1. Zr2CN (R-3m): PBE volume per atom 12.6 A^3/atom
2. In2GaAlN4 (Cm), -2% uniaxial strain along [100]: GFN1-xTB (tight binding) volume per atom 14.7 A^3/atom
3. HfZr2GeO8 (I-4): MACE-MPA-0 (machine-learned potential) volume per atom 11.3 A^3/atom
4. ordered Si0.5Ge0.5 (P63/mmc, No. 194): PBEsol volume per atom 17.7 A^3/atom
5. Zn2SSe (P-4m2), -0.5% uniaxial strain along [100]: Stillinger-Weber (force field) volume per atom 21.4 A^3/atom
6. Ni3Pd4 (R-3m, No. 166), +2% (0001) biaxial strain: MEAM (force field) volume per atom 13.7 A^3/atom
7. NiSi (Pmmn): PBE volume per atom 11.7 A^3/atom [observed: NiSi (Pnma): volume 12.10 Å³/atom (diffraction)]
8. AsNb3P2 (Fdd2, No. 43): r²SCAN volume per atom 16.5 A^3/atom
9. Ge-III: PET-MAD-S 1.6 (machine-learned potential) volume per atom 20.8 A^3/atom [observed: volume 20.45 Å³/atom (diffraction)]
10. Co4NbTi (Pmma, No. 51): PET-OMat-S (machine-learned potential) volume per atom 12.4 A^3/atom
11. CuO2Sn (P4mm, No. 99): LDA volume per atom 14.4 A^3/atom
12. SrHg (Pm-3m): r²SCAN volume per atom 31.4 A^3/atom [observed: volume 30.16 Å³/atom (diffraction)]
13. InGaPAs (R3m), -1.5% biaxial strain in the (0001) plane: MACE-MPA-0 (machine-learned potential) volume per atom 24.7 A^3/atom
14. B1 AsGa: r²SCAN volume per atom 18.9 A^3/atom [observed: AsGa (F-43m): volume 22.59 Å³/atom (diffraction)]
15. AlAs5GaIn3 (R3m, No. 160): LDA volume per atom 25.7 A^3/atom
16. L12 MnNi3 (Pm-3m, No. 221), uniaxial [111] strain of -2%: PBE volume per atom 11.2 A^3/atom [observed: unstrained MnNi3 (Pm-3m): volume 11.60 Å³/atom (diffraction)]